Simulation summary

Calculations on monoclinic Cu2SiS3 [Cc] with DFT-HSE06 yield a V/N of 17.8 Å^3/atom. Calculations on orthorhombic MnNiAs [Pnma] with DFT-r2SCAN yield a V/N of 13.9 Å^3/atom. Experimentally, BaV4O9 (P2/c) has a volume of 11.66 Å³/atom (100 K, diffraction). Calculations on BaV4O9 [P2/c] with r²SCANh yield a V/N of 11.9 Å^3/atom. Calculations on monoclinic SbTeS4 [P2/m] with rev-vdW-DF2 yield a V/N of 24.0 Å^3/atom. With r²SCAN+rVV10, we obtain for Ta2Cr3Si [P63/mmc] a V/N of 13.5 Å^3/atom. Calculations on NiZnAl4 [I4/mcm] with DFT-r2SCAN yield a V/N of 15.0 Å^3/atom. With DFT-r2SCAN, we obtain for monoclinic Hf5ZrN6 [C2/m] a V/N of 11.7 Å^3/atom. When FeO (R-3m) is measured, the volume is 10.07 Å³/atom (8 K, diffraction). Calculations on FeO [Immm] with r²SCAN+U yield a V/N of 10.2 Å^3/atom. With r²SCAN+rVV10, we obtain for monoclinic Ag3AsSe4 [P2_1] (nonmagnetic calculation) a V/N of 24.0 Å^3/atom. Calculations on tetragonal ordered TiGa0.5Al0.5 [P4/mmm] with DFT-r2SCAN yield a V/N of 15.7 Å^3/atom. Experiment gives LiSn (P2/m) a volume of 20.53 Å³/atom (diffraction). Calculations on cubic LiSn [Fd-3m] with r²SCAN+rVV10 yield a V/N of 22.8 Å^3/atom. With r²SCANh, we obtain for GaSb3O6 [Cc] a V/N of 16.5 Å^3/atom. With HSE06+D3, we obtain for orthorhombic Cu2SnTeSe2 [Cmc2_1] a V/N of 24.0 Å^3/atom. As measured, LiCrSi2O6 (C2/c) has a volume of 10.15 Å³/atom (335 K, diffraction). Calculations on monoclinic LiCrSi2O6 [C2/c] with r²SCAN+U yield a V/N of 10.2 Å^3/atom. With r²SCAN+rVV10, we obtain for monoclinic Cd2Zn2Te3S [C2] a V/N of 28.6 Å^3/atom. With HSE06+D3, we obtain for monoclinic AsTeSe [P2_1/c] a V/N of 26.1 Å^3/atom. Calculations on trigonal NiTa8C4S8 [P-3m1] with DFT-r2SCAN yield a V/N of 15.6 Å^3/atom. Calculations on monoclinic Na2ZrTeO6 [P2_1/c] with DFT-r2SCAN yield a V/N of 11.8 Å^3/atom. Calculations on NaGaP [P-3m1] with DFT-r2SCAN yield a V/N of 24.2 Å^3/atom. Calculations on monoclinic AuGaTeSe [Cc] with r²SCAN+rVV10 yield a V/N of 26.5 Å^3/atom. Calculations on hexagonal Te2Se [P6_3mc] with r²SCAN+rVV10 yield a V/N of 30.5 Å^3/atom. With DFT-r2SCAN, we obtain for orthorhombic HoCd3Pb [Imma] a V/N of 24.1 Å^3/atom. With r²SCANh, we obtain for SrCaLaBiO6 [Pc] a V/N of 14.8 Å^3/atom. With DFT-r2SCAN, we obtain for orthorhombic K3Ca2Cl7 [Cmc2_1] a V/N of 30.2 Å^3/atom. Calculations on trigonal CeTh2S3 [P-3m1] with DFT-r2SCAN yield a V/N of 23.7 Å^3/atom. With r²SCANh, we obtain for Al17O21N3 [P1] a V/N of 9.1 Å^3/atom. With DFT-r2SCAN, we obtain for CaCu5-type LaCu5 [P6/mmm] a V/N of 15.5 Å^3/atom. Calculations on YRhGa [Pnma] with DFT-r2SCAN yield a V/N of 18.8 Å^3/atom. Calculations on orthorhombic In2Mo3O12 (indium molybdate) [Pbcn] with DFT-HSE06 yield a V/N of 18.8 Å^3/atom. Calculations on ScInS3 [R3m] with vdW-DF-cx yield a V/N of 22.9 Å^3/atom. With r²SCAN+rVV10, we obtain for KIr2Sb2 [I4/mmm] a V/N of 24.7 Å^3/atom. As measured, Sr2PdO3 (Immm) has a volume of 15.05 Å³/atom (diffraction). Calculations on monoclinic Sr2PdO3 [C2/c] with DFT-HSE06 yield a V/N of 15.0 Å^3/atom.